Q: What does PET-OMat-S (machine-learned potential) give for the Ga-Al-Bi compound Ga5AlBi6 (Cm)?
A: The K0 is 36 GPa.

Q: What does PBEsol give for L12 PdCu3 (+2% biaxial strain in the (111) plane)?
A: The density of states within about 0.2 eV of the Fermi energy is 0.369 states/eV per atom, the Fermi-surface average of vF is 6.480 10⁵ m/s, the energy difference ΔE with respect to the unstrained lattice is 9.065 meV atom⁻¹ and the half-trace of the in-plane stress tensor (compression negative) is 5.477 GPa.

Task: estimate the PBE result for fcc Pb.
Answer: C44 17.01 GPa
In experiments on Pb (Fm-3m), the C44 is 14.9 GPa (single crystal).

Q: What does PBEsol give for the Ta-W-Mo compound Ta2W2Mo3 (C2/m) (-2.4% biaxial strain in the (001) plane, other dimensions held)?
A: The calculated band gap is 0.00 eV.

Task: estimate the vdW-DF-cx result for TaTiN2 (tantalum titanium nitride) (P-6m2).
Answer: density of states within about 0.2 eV of the Fermi energy 0.652 states/eV per atom and Fermi-surface average of vF 2.523 10⁵ m/s

Task: estimate the PBE+D3(BJ) result for InGa3Te4 (indium gallium telluride) (P3m1) (-1.6% biaxial strain in the (0001) plane).
Answer: V/N 30.4 Å3/atom

Task: estimate the PBEsol result for WMoSi4 (tungsten molybdenum silicide) (P2).
Answer: V/N 13.3 Å3/atom

Task: estimate the SevenNet-l3i5 (machine-learned potential) result for the Mg-Tl-Ga compound Mg10TlGa (C2) (-4.5% biaxial strain in the (001) plane, other dimensions held).
Answer: energy difference ΔE with respect to the unstrained lattice 25.75 meV atom⁻¹ and half-trace of the in-plane stress tensor (compression negative) -4.547 GPa

Task: estimate the PBEsol result for a 2D slab of MoS2 (molybdenum sulfide).
Answer: CBM effective mass 0.44 m₀

Task: estimate the LDA result for AlSb (aluminum antimonide) (-1.5% biaxial strain in the (001) plane).
Answer: energy difference ΔE with respect to the unstrained lattice 3.635 meV atom⁻¹ and half-trace of the in-plane stress tensor (compression negative) -1.325 GPa

Task: estimate the PBE result for the Co-Ni-Cu compound CoNiCu (Fmm2).
Answer: density of states within about 0.2 eV of the Fermi energy 1.230 states/eV per atom, Fermi-surface average of vF 2.656 10⁵ m/s, spin polarization P close to the Fermi level -71.43 % and largest atomic spin magnetic moment 1.772 μB

Q: What does MACE-MPA-0 (machine-learned potential) give for Zn3HgTe4 (zinc mercury telluride) (P6_3mc)?
A: The V/N is 31.5 Å3/atom.

Task: estimate the LAK result for BaSrRuO4 (barium strontium ruthenium oxide) (I4mm).
Answer: magnetic moment per atom 0.29 μB/atom

Task: estimate the GW (G0W0@PBE) result for WMoSe4 (P-6m2) (+1.5% biaxial strain in the (0001) plane).
Answer: calculated band gap 1.16 eV
In experiments on Mo0.5W0.5Se2 (monolayer, P63/mmc), the optical gap is 1.57 eV (monolayer, 300 K, photoluminescence).

Q: What does PET-OMat-S (machine-learned potential) give for InGa3Sb4 (indium gallium antimonide) (I-42m) (I-42m order)?
A: The ΔEf is -0.12 eV per atom.

Task: estimate the PBEsol result for WMo5 (P4/mmm) (-2.4% uniaxial strain along [001], other dimensions held).
Answer: average nearest-neighbor distance ⟨dNN⟩ 2.693 angstrom, min. Mo–1NN distance 2.691 angstrom and distance from Mo to its farthest first-shell neighbor 2.698 angstrom

Task: estimate the PET-OMat-S (machine-learned potential) result for the Sr-Zr-Co-Ni compound Sr3Zr3Co2Ni2 (Cm).
Answer: ΔEf 0.09 eV per atom

Task: estimate the r²SCAN result for HfZr4N5 (Immm).
Answer: ΔEf -1.99 eV per atom

Q: What does PBE give for L12 TiCo3 (Pm-3m)?
A: The magnetic moment per atom is 0.67 μB/atom.

Q: What does RPBE give for TiVGe4 (titanium vanadium germanide) (F222) (-1.6% biaxial strain in the (001) plane)?
A: The calculated band gap is 0.00 eV.

Q: What does PBE give for Li5TaO5 (lithium tantalum oxide) (C2/m) (-0.8% uniaxial strain along [100]) (remark: doubtful)?
A: The CBM effective mass is 0.96 m₀.

Q: What does PBE give for Pt4GeSi3 (Pm)?
A: The V/N is 15.9 Å3/atom.

Task: estimate the PBEsol result for Ga3As2Sb (I-4m2).
Answer: K0 63 GPa

Q: What does PBEsol give for the Mn-Co compound MnCo2 (P-3m1) (+2% uniaxial strain along [1-100], other dimensions held)?
A: The calculated band gap is 0.00 eV.